{"compound": "Mg3CdTa4Cu16", "space_group": "P-43m, cubic", "method": "GGA-PBEsol", "computed band gap [eV]": 0.00}
{"compound": "Cu2ZnI4", "space_group": "I-42m", "system": "(101) surface, 21.3 Å film", "method": "HSE", "computed band gap [eV]": 3.23, "experiment": "Cu2ZnI4 (I-42m): band gap 3.1 eV (film, optical absorption)"}
{"compound": "Sc4STe5", "space_group": "C2/m, monoclinic", "system": "(100) surface, t_film = 8.4 Å", "method": "DFT-LDA", "computed band gap [eV]": 0.00}
{"compound": "Ga2AlAsS3", "space_group": "Cm, monoclinic", "method": "HSE", "computed band gap [eV]": 2.08}
{"compound": "Hf3Co2Si2Ge", "space_group": "Cmc21", "method": "HSE", "computed band gap [eV]": 0.00}
{"compound": "Ba2CdP2", "space_group": "Ibam, orthorhombic", "method": "HSE", "computed band gap [eV]": 1.41}
{"compound": "BaYZn2Ge2", "space_group": "P-3m1, trigonal", "system": "(11-20) surface, t_film = 6.4 Å", "method": "HSE", "computed band gap [eV]": 0.00}
{"compound": "ScOCl", "space_group": "Pmmn", "system": "sheet, 2 layers", "method": "HISS", "computed band gap [eV]": 6.88}
{"compound": "Ba3In2Ge2", "space_group": "Immm, orthorhombic", "system": "(100) surface, t_film = 11.2 Å", "method": "GGA-PBEsol", "computed band gap [eV]": 0.00}
{"compound": "Ca2PtAu", "space_group": "P4/mmm, tetragonal", "system": "(110) surface, t_film = 9.9 Å", "method": "HSE", "computed band gap [eV]": 0.00}
{"compound": "GdP (gadolinium monophosphide)", "system": "film, in (001) orientation,, ~8 Å thick, outermost Gd replaced by Y", "method": "HSE", "computed band gap [eV]": 0.00}
{"compound": "Rh2Au3Zn4", "space_group": "P-3m1, trigonal", "system": "(0001) surface, t_film = 8.2 Å", "method": "HSE", "computed band gap [eV]": 0.00}
{"compound": "TaRuRhGe", "space_group": "I-4m2, tetragonal", "method": "r²SCAN+D3(BJ)", "computed band gap [eV]": 0.00}
{"compound": "Sc4Bi4TeSe3", "space_group": "I4mm", "method": "GGA-PBEsol", "computed band gap [eV]": 0.00}
{"compound": "ScI3", "space_group": "R-3", "system": "sheet, 1 layer", "method": "HISS", "computed band gap [eV]": 3.74}
{"compound": "Rb2Cd2OSe2", "space_group": "C2/m", "system": "(010) surface, 8.5 Å film", "method": "HISS", "computed band gap [eV]": 2.76}